First-principles data

With r²SCAN, we obtain for wolfram a volume per atom of 16.0 A^3/atom. In the lab, it shows a volume of 15.85 Å³/atom (298 K, diffraction). Calculations on CdInAlO₄ [#160] ((112̄0) in-plane biaxial strain of +1.6%, no out-of-plane cell relaxation) with revPBE+D3 yield a calculated band gap of 0.97 eV. With GGA-PBEsol, we obtain for TiO2 [P3221] a lattice parameter a of 5.705 angstrom, a c of 6.266 angstrom, a mass per unit volume of 2.253 g/cm3 and an avg. NN distance rNN of 1.806 angstrom. Experimentally, TiO2 (phase not stated) has a density of 4.23 g/cm³ (fully dense). With LDA, we obtain for Ni₂MgGe [#225] (using the Ni₂MgSn cell parameters) a calculated band gap of 0.00 eV.